Computed values

| Compound | Space group | Case | Functional | Remark | Result | observed |
|---|---|---|---|---|---|---|
| trigonal N4Nb3V | P3m1, no. 156 | - | DFT (LDA) | doubtful: it includes the strain energy of another functional's geometry | formation energy -1.30 eV/atom | - |
| tetragonal GaNbPd | I4mm, no. 107 | (110)-oriented surface, 10.2 Å thick | TM | - | DOS within ~0.2 eV of EF 0.601 states/eV per atom | - |
| cubic Be3Se4Zn | P-43m, no. 215 | copper-on-zinc substitution, 1 of 8 replaced | DFT-r2SCAN | - | lattice parameter along the a axis 5.287 angstrom; mean dopant–neighbour distance over the 4 closest atoms 2.369 angstrom; change in average atomic volume -0.327 % | - |
| hexagonal H3LaO3 | P6_3/m, no. 176 | neutral lanthanum vacancy defect, 28-site supercell | mBEEF | - | net spin magnetisation per cell 3.001 μ_B; maximum local spin moment 0.371 μ_B | - |
| orthorhombic Mo3Se8Ta | Pmm2, no. 25 | phosphorus-on-selenium substitution (site 3 of 4), 1 of 16 replaced | HSE06+D3(BJ) | doubtful: the cells may differ in a second way, such as a distortion that only some of them made, so their differences needn't come from the stated change | DOS within ~0.4 eV of EF 0.231 states/eV per atom | - |
| orthorhombic AsCaLi | Pnma, no. 62 | (001)-oriented surface, 15.7 Å thick | DFT-PBEsol | - | conduction band minimum below the vacuum level 1.81 eV | - |
| tetragonal OPoTh | P4/nmm, no. 129 | sheet, 2-layer | HSE06+D3(BJ) | - | conduction band minimum below the vacuum level 4.13 eV | - |
| monoclinic BaRh2Si2 | P2_1/c, no. 14 | - | DFT-HSE06 | - | calculated energy gap 0.00 eV | - |
| triclinic PdTe4 | P-1, no. 2 | - | rVV10 | - | lattice parameter along the a axis 5.535 angstrom; lattice parameter b 7.109 angstrom; c-axis length 7.538 angstrom | - |
| orthorhombic Al4CO4 | Cmc2_1, no. 36 | (110)-oriented surface, 9.6 Å thick | HSE06@PBE | - | calculated energy gap 0.99 eV | - |
| monoclinic GeIn2SnTe4 | P2/m, no. 10 | bismuth-on-tellurium substitution (next to 2 Ge, 3 In and 1 Sn), x_Bi = 12.5% | HSE12s+SOC | - | DOS within ~0.4 eV of EF 0.372 states/eV per atom | - |
| tetragonal Ag2BInS4 | I-4, no. 82 | - | DFT-PBEsol | - | lowest Γ-point phonon frequency excluding acoustic modes (imaginary reported as negative) 27.93 cm-1 | - |
| orthorhombic perovskite GaO3Y | - | (100)-oriented surface, 11.1 Å thick | DFT-HSE06 | - | calculated energy gap 4.36 eV | - |
| HfZr2TiTe8 | P2/m | sheet, 2 layers | r2SCAN+SOC | - | vacuum work function 4.95 eV | - |
| SiN2 | Pa-3 | Al substituting for Si, 1 in 8 | DFT-PBEsol | - | calculated width of the largest electronic gap close to EF 4.889 eV; calculated energy gap between occupied and unoccupied states 0.000 eV | - |
| monoclinic AlFrPo2 | C2/c, no. 15 | (001)-oriented surface, 12.3 Å thick | PET-MAD-S 1.6 (machine-learned potential) | - | surface formation energy 0.29 J m⁻² | - |
| rhombohedral GeIn4Se8Sn | R3m, no. 160 | neutral selenium vacancy defect (next to 1 Ge, 2 In and 1 Sn), 28-site supercell | DFT (LDA) | - | DOS within ~0.4 eV of EF 0.258 states/eV per atom | - |
| rhombohedral CdRhYZn3 | R3m, no. 160 | - | DFT-r2SCAN | - | transverse wave speed cT in a polycrystalline solid 2.569 km/s; Debye temperature derived from elastic moduli 332.5 K | - |
| monoclinic Al2Ge4LaSr2 | C2/m, no. 12 | - | vdW-DF-cx | doubtful: it includes the strain energy of another functional's geometry | formation energy -0.62 eV/atom | - |
| trigonal BiBr6CsGe | P312, no. 149 | selenium-on-bromine substitution, 1 of 18 replaced | B3PW91 | - | calculated width of the largest electronic gap close to EF 2.019 eV; calculated energy gap between occupied and unoccupied states 1.444 eV; net spin magnetisation per cell 1 μ_B; maximum local spin moment 0.244 μ_B | - |
| Cu2V | - | (101) film, slab thickness ca. 10 Å, Miller indices {331} in the underlying cubic lattice, Ni substitution at the outermost Cu positions | DFT-PBEsol | - | vacuum work function 4.59 eV | - |
| orthorhombic AlAuY | Pnma, no. 62 | gallium-on-gold substitution, 1 of 8 replaced | PET-OMat-S (machine-learned potential) | - | substitution energy E_sub 0.68 eV | - |
| MgIn2Po4 | I-42m | - | r2SCAN+D3(BJ)-ATM | - | calculated energy gap 0.34 eV | - |
| tetragonal CuInSn | P4_2/mmc, no. 131 | (101)-oriented surface, 14.6 Å thick | vdW-DF-cx | - | vacuum work function 4.06 eV | - |
| cubic AuIn2 | Fm-3m, no. 225 | - | DFT-PBEsol | - | atomic volume 23.2 Å³/atom | volume = 22.91 Å³/atom (diffraction) |
| tetragonal Hf3Ir12Ti | P4/mmm, no. 123 | neutral carbon interstitial, 32-atom supercell, referenced to the pure elements | DFT-r2SCAN | doubtful | E_form 0.11 eV | - |
| BaSrMgTaO6 | F-43m | K substituting for Sr, 1 in 4 | SCAN+rVV10 | doubtful: it includes the strain energy of another functional's geometry | substitution energy E_sub 4.68 eV | - |
| rhombohedral Pd2SnTi2 | R-3m, no. 166 | (0001)-oriented surface, 14.2 Å thick | DFT-PBEsol | - | magnetic moment 0.09 μ_B/atom | - |
| orthorhombic CuMg4Y | Cmmm, no. 65 | manganese-on-magnesium substitution (site 6 of 6), 1 of 32 replaced | DFT-r2SCAN | - | substitution energy E_sub 0.43 eV | - |
| orthorhombic CaCuGe2SiSr | Fmmm, no. 69 | neutral germanium self-interstitial, 24-atom supercell, referenced to the pure elements | SevenNet-l3i5 (machine-learned potential) | - | E_form 0.78 eV | - |
| rhombohedral Al4CaIr2Rh | R-3m, no. 166 | (10-10)-oriented surface, 3.6 Å thick | DFT-PBEsol | - | surface formation energy 1.89 J m⁻² | - |
| Rb2PBr5 | I4mm | (100) surface, 15.4 Å film | DFT-PBEsol | - | conduction band minimum below the vacuum level 3.46 eV | - |